formula  symmetry  case  measured  method  remark  result
CuNi$_{2}$Co  #10  -2.4% uniaxial strain along [010]  -  r2SCAN  -  theoretical energy gap 0.00 eV
stannite CoCu$_{2}$SiS$_{4}$  -  -  -  PET-OMat-S (machine-learned potential)  not the ground state  ΔE$_{f}$ -0.40 eV per atom
h-boron nitride  -  +1.6% uniaxial strain along [1-100]  BN (hexagonal (layered), P63/mmc): smallest direct gap = 6.42 eV (film, 300 K, photocurrent excitation spectroscopy)  GW (G₀W₀@PBEsol)  -  theoretical smallest direct gap 5.058 eV
lead(II) metavanadate  #12  +1% biaxial strain in the (001) plane  -  rev-vdW-DF2  -  maximum first-shell bond length around vanadium 1.694 Å; (001) out-of-plane strain -0.258 %
19H-carborundum  -  -  SiC (cubic, F-43m): smallest direct gap = 6.0 eV (300 K)  WC  -  theoretical smallest direct gap 3.016 eV
InBiO$_{2}$Se  #107  -  -  PBE  -  lattice parameter a 3.824 Å; cell length c 12.44 Å; density ρ 7.936 g/cm3; mean NN distance 2.440 Å
InGa2N3  P63mc  -1.5% biaxial strain in the (0001) plane, other dimensions held  -  GLLB-SC  -  theoretical energy gap 1.28 eV
MoW$_{2}$O$_{9}$  #65  -  -  SevenNet-l3i5 (machine-learned potential)  without LO-TO splitting  top zone-centre optical mode 975 cm-1
SnSi$_{2}$  #191  -  -  LDA  -  ΔE$_{f}$ 0.46 eV per atom
Sn$_{4}$PbSe$_{5}$  #139  +2.4% biaxial strain in the (001) plane, other dimensions held  -  PBEsol  doubtful  elastic strain energy 13.45 meV/atom
thallium arsenic selenide  #160  at 3 GPa  Tl3AsSe3 (R3m) at ambient pressure: band gap = 1.3 eV  MS2  doubtful: the gap is so narrow that the bands may be crossed or inverted  theoretical energy gap 0.14 eV
GaNi$_{2}$PO$_{6}$  #63  -  -  r2SCAN  -  largest local spin magnetic moment μ$_{spin}$ 1.710 μ_B
Pt$_{3}$CaSrO$_{8}$  #160  -  -  MACE-MPA-0 (machine-learned potential)  -  bulk modulus 112 GPa
ZnCdO$_{2}$  #156  +0.75% biaxial strain in the (0001) plane  -  PET-OMat-S+D3(BJ) (machine-learned potential)  -  elastic strain energy 0.675 meV/atom; avg. in-plane stress (+ = tension) 0.999 GPa
SnGe$_{2}$SiO$_{8}$  #65  -0.5% uniaxial strain along [100]  -  PBEsol  without LO-TO splitting  top zone-centre optical mode 835 cm-1
Fe2PtPd  P4/mmm  -  -  PBEsol  -  magnetization M 1.65 μB per atom